When Cr4B (P-4m2) (no spin) is calculated with r2SCAN, the formation energy per atom is -0.01 eV per atom. We ran r2SCAN on the (201) facet of bilayer Ruddlesden–Popper La3Ni2O7 (Cmcm) and found that its surface energy σ is 1.26 J m⁻². When zabuyelite (Li2CO3) is calculated with HSE06, the calculated smallest direct gap is 7.43 eV, the ρ is 2.09 g/cm³ and the energy relative to competing phases is -235 meV/atom. In experiments on it, the optical gap is 7.5 eV (roughly, between 7.1 and 7.6 eV by the onset's assumed shape, at 295 K, by reflection electron energy loss spectroscopy) and the density is 2.111 g/cm³ (monoclinic). We ran r2SCAN+rVV10 on TiSn3Sb5 (C2/m) and found that its formation energy per atom is -0.10 eV per atom. When K4CaRhNb4O15 (P4/m) (double counting: following, bands: pbesol, kelvin: 600) is calculated with PBEsol+DMFT at 600 K, paramagnetic, the gap in the paramagnetic DMFT spectral function is 0.0 eV, the m*/m_DFT from DMFT is 1.32, the Sommerfeld coefficient γ per formula unit from DMFT is 8.9 mJ/(mol K²), the largest long-time local moment (z component, paramagnetic DMFT) is 0.30 μ_B and the largest DMFT instantaneous local moment m_inst along the spin quantisation axis is 1.35 μ_B. When Ca8FeBi3ON2 (P4/mmm) is calculated with r2SCAN+rVV10, the compression modulus is 58 GPa. When MnRhO2(SeO3) (Pna21) is calculated with r2SCAN+U+rVV10, the ρ is 5.85 g/cm³ and the energy relative to competing phases is 35 meV/atom. We ran r2SCAN on La3Re3O11 (Pn-3) and found that its formation energy per atom is -2.64 eV per atom. When Mg12Bi7Sb (R-3) is calculated with r2SCAN, the net spin moment is 0.00 Bohr magnetons per atom. We ran r2SCAN on the (10-14) facet of ScTi4Mn2 (R-3m) and found that its WF is 3.19 eV. When the (11-23) facet of HfCo3 (R-3m) is calculated with r2SCAN, the surface energy σ is 2.49 J m⁻². We ran r2SCAN on Ti2FeCoSi (Cm) and found that its net spin moment is 0.00 Bohr magnetons per atom. When RbScCl3 (Pnma) is calculated with HSEsol, the net spin moment is 0.00 Bohr magnetons per atom. When RbDy2AlO5 (P2) is calculated with r2SCAN, the atomic volume is 15.2 A^3/atom. We ran a photovoltaic cell's simulation (drift-diffusion, with HSE06's gap and AMSET on r2SCAN's bands) on LiHg2InS4 (I-4) (light: 638, lifetime: 1, gap: HSE06, bands: semilocal) and found that its PCE under a 638 nm laser is 49.7 %, its open-circuit voltage (V_OC) at a laser wavelength of 638 nm is 1.40 V, its J_sc/P_in (638 nm laser) is 489 mA/W and its PV cell fill factor under monochromatic laser light at 638 nm is 73 %. We ran r2SCAN on TiCr2Ir3 (P4/mmm) and found that its atomic volume is 13.7 A^3/atom. When NdCo2Ge2 (I4/mmm) is calculated with r2SCAN, the formation energy per atom is -0.55 eV per atom. When RhF2 (P21/c) is calculated with r2SCAN, the net spin moment is 0.00 Bohr magnetons per atom. When RuPd3P5 (C2/c) is calculated with r2SCAN+rVV10, the atomic volume is 15.7 A^3/atom. We ran r2SCAN+rVV10 on GaSn3As5 (P3m1) and found that its atomic volume is 24.2 A^3/atom. When Ni3BeSi4 (P-1) is calculated with r2SCAN, the compression modulus is 180 GPa. When TiCo3B2 (P6/mmm) is calculated with r2SCAN (remark: the magnetic order is undecided), the maximum magnetic moment on an individual atom is 0.52 μ_B, the saturation magnetization is 0.00 T, the absolute DOS spin polarization at E_F is 0.00 % and the energy advantage of parallel spin alignment over the best alternative arrangement is -2.3 meV per magnetic atom. When Fe3GeTe2 (P63/mmc) is calculated with r2SCAN with spin-orbit coupling in second variation, the orbital magnetic moment of the most magnetic atom (r2SCAN) is 0.059 μ_B. We ran HSE06 on Cs2HgS2 (Pbam) and found that its calculated smallest direct gap is 3.34 eV and its calculated E_gap with SO coupling is 3.29 eV.